Task: estimate the HSE06 hybrid DFT result for V7NbB8 (C2) (+1% (001) biaxial strain).
Answer: DOS near E_F (about ±0.4 eV) 0.271 states/eV per atom

Task: estimate the r2SCAN meta-GGA result for MoReS2Te2 (Imm2) (+1.6% biaxial strain in the (001) plane).
Answer: DOS near E_F (about ±0.4 eV) 0.422 states/eV per atom, strain energy per atom 3.010 meV/atom and average in-plane stress (tensile positive) 1.132 GPa

Q: What does r2SCAN meta-GGA give for Pd3Co (Pmmn) (collinear uudd ordering)?
A: The DOS near E_F (about ±0.4 eV) is 1.026 states/eV per atom, the largest on-site spin moment is 2.413 μB and the energy referenced to the solution from a parallel initial spin alignment is 89.97 meV per Co atom.
Experimentally, Pd3Co (alloy, Fm-3m) has an ordered moment of 2 μB (for Co, neutron diffuse scattering).

Q: What does TM give for LiMgAu8Zn2Ga4 (I4/mmm)?
A: The DOS near E_F (about ±0.4 eV) is 0.258 states/eV per atom.

Task: estimate the AM05 result for WIrO4 (I41md) ([100] axis strained uniaxially by +1.6%).
Answer: DOS near E_F (about ±0.4 eV) 0.500 states/eV per atom

Q: What does r2SCAN meta-GGA give for ZrTi5S8 (Cmmm) (-3% uniaxial strain along [001])?
A: The DOS near E_F (about ±0.4 eV) is 0.711 states/eV per atom and the uniaxial tensile stress (negative in compression) is -4.250 GPa.

Task: estimate the HISS result for CdZnCu2Pt4Sc8 (P2/m) (-1.6% (001) biaxial strain).
Answer: DOS near E_F (about ±0.4 eV) 0.422 states/eV per atom

Q: What does DFT (PBEsol) give for In4SiS3 (Pmmm) (remark: doubtful: it relaxed to a cell whose proportions differ from the given one's by over 8%)?
A: The DOS near E_F (about ±0.4 eV) is 0.301 states/eV per atom and the energy per atom referenced to the I4/mmm atomic arrangement is 7.705 meV/atom.

Q: What does HSE06 hybrid DFT give for PtNi2IrSc2 (C2/c) (under +2.25% shear between [001] and [010])?
A: The DOS near E_F (about ±0.4 eV) is 0.597 states/eV per atom, the strain energy per atom is 1.795 meV/atom and the shear stress is 1.676 GPa.

Q: What does MS1 give for Ti2WMoSe8 (Cm)?
A: The DOS near E_F (about ±0.4 eV) is 0.514 states/eV per atom.

Task: estimate the r2SCAN meta-GGA result for CaLi2AsP (Fmm2) (I4mm-type ordering).
Answer: DOS near E_F (about ±0.4 eV) 0.108 states/eV per atom

Task: estimate the AM05 result for AlFe3SiGe (P4/nmm).
Answer: DOS near E_F (about ±0.4 eV) 0.678 states/eV per atom

Task: estimate the HSE06 hybrid DFT result for GaW3C2 (P63/mmc).
Answer: DOS near E_F (about ±0.4 eV) 0.491 states/eV per atom

Q: What does r2SCAN+SOC give for ordered Ir2Si0.5Ge0.5 (Pmn21) (under +5.4% shear between [100] and [001])?
A: The DOS near E_F (about ±0.4 eV) is 0.491 states/eV per atom.

Q: What does r2SCAN meta-GGA give for SnCdSb2 (Pmn21)?
A: The DOS near E_F (about ±0.4 eV) is 0.119 states/eV per atom and the energy per atom referenced to the I-42d atomic arrangement is 39.34 meV/atom.

Task: estimate the OFR2 result for ordered NbAl0.5Ga0.5 (P2/c).
Answer: DOS near E_F (about ±0.4 eV) 0.365 states/eV per atom

Q: What does r2SCAN+D3(BJ)-ATM give for Zn6TiY5 (Immm)?
A: The DOS near E_F (about ±0.4 eV) is 0.780 states/eV per atom.

Task: estimate the WC result for Sc3Sb2Bi (P63/mmc).
Answer: DOS near E_F (about ±0.4 eV) 0.267 states/eV per atom

Q: What does MS1 give for IrZrSi (Pnma) (using the NbIrSi cell parameters)?
A: The DOS near E_F (about ±0.4 eV) is 0.489 states/eV per atom.

Task: estimate the DFT-LDA result for Cd3NiTi8 (P4/mmm).
Answer: DOS near E_F (about ±0.4 eV) 0.875 states/eV per atom

Q: What does HSE12s give for Fe3Mn2Ge (P63/mmc)?
A: The DOS near E_F (about ±0.4 eV) is 0.425 states/eV per atom, the spin polarisation near the Fermi level is -59.50 % and the largest on-site spin moment is 4.443 μB.

Task: estimate the optB88-vdW result for ordered Ta0.25Nb0.75S2 (Imm2).
Answer: DOS near E_F (about ±0.4 eV) 0.693 states/eV per atom

Task: estimate the DFT (PBEsol) result for Zr8SiC3 (R-3m) (external pressure of 4 GPa).
Answer: DOS near E_F (about ±0.4 eV) 0.560 states/eV per atom

Task: estimate the mBEEF result for HfSc5N5 (C2/m) (external pressure of 3 GPa).
Answer: DOS near E_F (about ±0.4 eV) 0.279 states/eV per atom